Simulation summary

SevenNet-0 (machine-learned potential) gives Ru2PtPd (space group P4/mmm) a C44 of 33.16 GPa, a Poisson's ratio (Voigt–Reuss–Hill average) of 0.441, a longitudinal sound speed in the polycrystalline material of 4.543 km/s, a S-wave velocity of the polycrystalline material of 1.478 km/s and a θD from the mean sound velocity of 204.4 K. PET-OMAD-S (machine-learned potential) gives ZrTiAg2Si4 (space group P4mm) a lowest optical-branch frequency at the BZ center (negative for an imaginary mode) of 70.78 cm⁻¹. PBEsol+U gives LuScSi (space group I4/mmm) a calculated band-gap energy of 0.00 eV. rVV10 predicts that Sb2O2Se (space group P2_1/m) has a conduction-band effective mass of 0.68 m_0. HISS predicts that hexagonal zinc metatitanate (+2.4% biaxial strain in the (0001) plane) has a calculated band-gap energy of 5.44 eV. Measurements on unstrained ZnTiO3 (R-3) find a band gap of 3.1 eV. r2SCAN meta-GGA gives Sc4GeO8 (space group C2/m) a mass per unit volume of 4.073 g/cm^3, an average nearest-neighbour interatomic distance of 1.967 angstrom, a cell length a of 12.18 angstrom, a length of lattice vector b of 3.094 angstrom, a unit-cell parameter c of 9.902 angstrom and a conventional-cell β of 123.8 deg. r2SCAN meta-GGA predicts that CaMgAgY (space group F-43m) has a DOS near EF (about ±0.2 eV) of 0.741 states/eV per atom, a ⟨vF⟩ of 4.523 10⁵ m/s, a GH of 19.75 GPa, a polycrystalline Young's modulus (Hill) of 51.36 GPa, a C11 of 58.99 GPa and a C12 of 34.86 GPa. HSE06 hybrid DFT gives pyrite-type silicon dioxide (space group Pa-3) (at 6 GPa) a lowest optical-branch frequency at the BZ center (negative for an imaginary mode) of 348.2 cm⁻¹. WC predicts that ZnO (space group P42/mnm) has a calculated band-gap energy of 0.70 eV. As measured, ZnO (P63mc) has a band gap of 3.24 eV (powder, diffuse reflectance). r2SCAN meta-GGA gives NaAlPH (space group P6_3mc) (at 10 GPa) (remark: without LO-TO splitting) a highest optical phonon frequency at Γ of 1826 cm⁻¹. SCAN gives Ti2MoRu (space group P4/mmm) an average volume per atom of 14.9 Å³ per atom. DFT (PBEsol) gives MgZnCd2Te2Se2 (space group Cm) an average volume per atom of 29.1 Å³ per atom. optB88-vdW predicts that Na2LaBiSeS3 (space group Pm) has a formation energy per atom of -1.49 eV per atom. r2SCAN meta-GGA gives In2Ga3NAs4 (space group R3m) (+1% biaxial strain in the (0001) plane) an out-of-plane strain normal to (0001) of -0.483 %. DFT-LDA gives Ba3La (space group P-6m2) an average volume per atom of 45.7 Å³ per atom. r2SCAN meta-GGA gives YGaOSe2 (space group P4/nmm) a directional harmonic mean hole mass ⟨1/mh*⟩⁻¹ of 0.489 m_0.